[GGA-PBEsol] FePtSi₄ (R-3m, no. 166): lattice constant a = 3.786 Å, lattice constant c = 20.46 Å
[GGA-PBE] SiC (Imm2), N substituting for C, under +2.25% of biaxial strain in the (110) plane, 1 in 16: lattice constant a = 3.065 Å, lattice constant b = 3.166 Å, lattice constant c = 4.478 Å, mean distance from the doped site to its 4 nearest neighbours = 1.960 Å, change in volume per atom = -0.469 %
[GGA-PBEsol] NbW3 (P4/mmm): lattice constant a = 4.498 Å, lattice constant c = 3.175 Å
[GGA-PBE] PbCd₂Sn₂S₅ (I4/mmm, no. 139): lattice constant a = 4.110 Å, lattice constant c = 28.30 Å, density = 5.766 g/cm³, mean distance to the nearest neighbour = 2.721 Å, mean distance from Cd to its 6 nearest neighbours = 2.820 Å
[GGA-PBEsol] quartz-type germania: lattice constant a = 4.987 Å, lattice constant c = 5.691 Å, density = 4.251 g/cm³, mean distance to the nearest neighbour = 1.752 Å, shortest distance between two atoms = 1.752 Å; vs lab value: a = 4.987, c = 5.652 Å (diffraction), density 4.25 g/cm³ (hexagonal, 298 K)
[GGA-PBEsol] GeSi9 (R3m): lattice constant a = 3.857 Å, lattice constant c = 47.21 Å
[PBE+D3(BJ)] ZrMoS₄ (Pmmn, no. 59): lattice constant a = 3.317 Å, lattice constant b = 11.75 Å, lattice constant c = 5.861 Å, density = 4.585 g/cm³, mean distance to the nearest neighbour = 2.442 Å, mean spacing of the layers = 5.876 Å
[GGA-PBEsol] Mn₃FeTe₄ (P-3m1, no. 164): lattice constant a = 4.098 Å, lattice constant c = 10.87 Å, density = 7.678 g/cm³, mean distance to the nearest neighbour = 2.668 Å, shortest distance between two atoms = 2.596 Å
[r²SCAN] Mn₂CoAl (F-43m, no. 216): lattice constant a = 5.906 Å; vs lab value: a = 5.839 Å (polycrystal, powder XRD)
[r²SCAN] C15 CaPt₂, In_Pt, substitution level 1/16: lattice constant a = 7.701 Å, mean distance from the doped site to its 6 nearest neighbours = 2.711 Å, change in volume per atom = 1.670 %
[GGA-PBE] CrB-type ZrNi: lattice constant a = 3.307 Å, lattice constant b = 9.978 Å, lattice constant c = 4.072 Å; vs lab value: a = 3.262, b = 9.972, c = 4.103 Å (orthorhombic Cmcm, 300 K, powder XRD, on the paper's own axes)
[GGA-PBE] Fe (iron) (I4/mmm, no. 139), Ru_Fe, substitution level 1/32: lattice constant a = 2.431 Å, lattice constant c = 3.690 Å, mean distance from the doped site to its 12 nearest neighbours = 2.524 Å, change in volume per atom = 1.190 %
[r²SCAN] ordered In₀.₂Ga₀.₄Al₀.₄N (Cm, no. 8): lattice constant a = 5.559 Å, lattice constant b = 3.210 Å, lattice constant c = 13.37 Å
[r²SCAN] Mo3GeSi5 (Fmm2), Al substituting for Si (next to 3 Ge, 5 Mo and 2 Si), 1 in 15: lattice constant a = 4.556 Å, lattice constant b = 13.67 Å, lattice constant c = 7.926 Å, mean distance from the doped site to its 10 nearest neighbours = 2.656 Å, change in volume per atom = 0.565 %
[GGA-PBE] orthorhombic platinum silicide (Pnma, no. 62): lattice constant a = 5.657 Å, lattice constant b = 3.636 Å, lattice constant c = 5.978 Å; vs lab value: a = 5.93 Å (oP8, on the paper's own axes)
[GGA-PBEsol] alpha-quartz silica (P3₂21, no. 154), Ga_Si, Ga doping level: 16.7%: lattice constant a = 5.016 Å, lattice constant c = 5.548 Å, mean distance from the doped site to its 4 nearest neighbours = 1.822 Å, change in volume per atom = 3.433 %
[GGA-PBEsol] CuO (cupric oxide), film, in (101) orientation,, ~8 Å thick: lattice constant a = 2.897 Å, lattice constant b = 5.866 Å, mean distance to the nearest neighbour = 1.856 Å, height between the outermost atoms = 6.057 Å
[PBE+D3(BJ)] ordered In₀.₂₅Ga₀.₇₅Te₀.₂₅Se₀.₇₅ (P3m1, no. 156), Sb_Se (site 3 of 3), substitution level 1/12: lattice constant a = 3.956 Å, lattice constant c = 15.91 Å, mean distance from the doped site to its 3 nearest neighbours = 2.618 Å, change in volume per atom = -0.062 %
[rev-vdW-DF2] WTaSe₄ (P-6m2, no. 187): lattice constant a = 3.376 Å, lattice constant c = 12.97 Å
[GGA-PBEsol] Ga₂NAs (C2/m, no. 12): lattice constant a = 12.29 Å, lattice constant b = 3.548 Å, lattice constant c = 6.222 Å, density = 5.678 g/cm³, mean distance to the nearest neighbour = 1.984 Å, β of the conventional cell = 100.0 °
[LDA] CuAu-I ordered InGaAs2 (P-4m2): lattice constant a = 4.112 Å, lattice constant c = 5.843 Å
[GGA-PBE] Be3ZnSSe3 (R3m): lattice constant a = 7.411 Å, lattice constant c = 9.102 Å, density = 4.158 g/cm³, mean distance to the nearest neighbour = 2.220 Å, mean distance from Se to its 4 nearest neighbours = 2.296 Å
[r²SCAN] B₁₂AsP (R3m, no. 160), Si_B (site 1 of 4), substitution level 1/48: lattice constant a = 6.101 Å, lattice constant c = 11.96 Å, mean distance from the doped site to its 6 nearest neighbours = 2.008 Å, change in volume per atom = 2.038 %
[r²SCAN] Al₂NP (P3m1, no. 156): lattice constant a = 3.466 Å, lattice constant c = 5.762 Å, density = 2.741 g/cm³, mean distance to the nearest neighbour = 2.023 Å, shortest distance between two atoms = 1.894 Å
[LDA] TaMoC₂ (P-6m2, no. 187), Mn_Ta, substitution level 1/9: lattice constant a = 2.912 Å, lattice constant c = 5.610 Å, mean distance from the doped site to its 6 nearest neighbours = 2.166 Å, change in volume per atom = -1.684 %
[GGA-PBEsol] ordered Ta₀.₂₅Nb₀.₇₅C (Pmm2, no. 25), substitutional vanadium on the tantalum site, substitution level 1/4: lattice constant a = 3.110 Å, lattice constant b = 10.63 Å, lattice constant c = 5.387 Å, mean distance from the doped site to its 6 nearest neighbours = 2.190 Å, change in volume per atom = -1.117 %
[LDA] KLaTi2O6 (Amm2), Sc substituting for La, 1 in 4: lattice constant a = 7.672 Å, lattice constant b = 5.449 Å, lattice constant c = 5.486 Å, mean distance from the doped site to its 12 nearest neighbours = 2.650 Å, change in volume per atom = -0.225 %
[GGA-PBE] antifluorite Li2Se (Fm-3m): lattice constant a = 6.006 Å, density = 2.846 g/cm³, mean distance to the nearest neighbour = 2.601 Å, mean distance from Li to its 4 nearest neighbours = 2.601 Å; vs lab value: a = 6.005 Å (antifluorite), density 2.91 g/cm³
[GGA-PBE] WRuIr₂O₈ (Cmmm, no. 65): lattice constant a = 6.503 Å, lattice constant b = 6.642 Å, lattice constant c = 6.188 Å
[GGA-PBE] Ba₂TaSnO₆ (P4/mmm, no. 123), In_Sn, substitution level 1/4: lattice constant a = 4.192 Å, lattice constant c = 8.567 Å, mean distance from the doped site to its 6 nearest neighbours = 2.177 Å, change in volume per atom = -0.503 %
[GGA-PBE] Ga₂AlN₃ (Cm, no. 8): lattice constant a = 11.73 Å, lattice constant b = 3.187 Å, lattice constant c = 7.568 Å
[GGA-PBE] CoNi₃Si₈ (Cmmm, no. 65), Au_Ni (site 1 of 2), substitution level 1/6: lattice constant a = 7.801 Å, lattice constant b = 10.91 Å, lattice constant c = 3.888 Å, mean distance from the doped site to its 8 nearest neighbours = 2.526 Å, change in volume per atom = 4.568 %